a (001)-oriented Ag₂SrTe₂ surface (C2/c, monoclinic) (13.5 Å film) was studied in HSE, where its surface energy γ equals 0.12 J m⁻².
A (100) film of La3Pd (about 7 Å thick, with Sm for the outermost La) was studied in GGA-PBEsol, where its electron work function equals 2.87 eV.
Na substituting for Sr (8-fold site) in Sr3PdP4 (Immm) (1 in 12) was studied in HSE, where its density of states within about 0.4 eV of the Fermi energy equals 0.178 states/eV per atom.
Within r²SCAN, a (001) slab of iron monoarsenide (FeAs) (about 9 Å thick, with Sb for the outermost As) is found to have a density of states within about 0.2 eV of the Fermi energy of 0.679 states/eV per atom, a spin polarisation near the Fermi level of -31.44 % and a largest on-site spin moment of 2.538 μB.
Within BEEF-vdW, Pt₅Mo (P6̄2m, hexagonal) is found to have a density of states within about 0.2 eV of the Fermi energy of 1.198 states/eV per atom.
Within EAM (force field), WTa₁₀ (C2/m, monoclinic) is found to have a Voigt–Reuss–Hill shear modulus of 73.97 GPa, a modulus of elasticity (Hill average) of 197.7 GPa, a Poisson's ratio (Hill) of 0.336, a polycrystalline longitudinal elastic wave velocity vl of 4.210 km s⁻¹, a polycrystalline transverse sound velocity of 2.090 km s⁻¹ and a ΘD (elastic) of 267.6 K.
Within HSE, a (010)-oriented TaLaN₂O surface (Pbcm, orthorhombic) (8.4 Å film) is found to have a calculated minimum direct band gap of 2.909 eV. In the lab, bulk TaLaN2O (alloy, Imma) shows a band gap of 2.0 eV (optical measurement).
Within HSE, scandium orthovanadate (ScVO₄) (C2/c, monoclinic) is found to have a calculated largest energy gap near the Fermi level of 3.916 eV and a calculated electronic gap between occupied and empty levels of 3.916 eV. In experiments on ScVO4 (I41/amd), the optical gap is 3.49 eV (77 K, lowest band of the luminescence excitation spectrum).
Within HSE, a neutral Ta vacancy in TiTaSn4 (I4/mcm) (24-atom cell) is found to have a density of states within about 0.4 eV of the Fermi energy of 0.450 states/eV per atom.
a (001)-oriented Ni₆CoHf₂ surface (C2/m, monoclinic) (11.9 Å film) was studied in HISS, where its density of states within about 0.2 eV of the Fermi energy equals 0.299 states/eV per atom, its spin polarisation near the Fermi level equals 13.08 % and its largest on-site spin moment equals 1.967 μB.
a (100)-oriented Na₂KP surface (Pmmn, orthorhombic) (14.7 Å film) was studied in r2SCAN+rVV10, where its ionization potential (IP) equals 3.28 eV.
Within r²SCAN, a neutral iridium vacancy (site 3 of 3) in RhIr₂W (Amm2, orthorhombic) (32-atom cell) is found to have a density of states within about 0.4 eV of the Fermi energy of 0.592 states/eV per atom.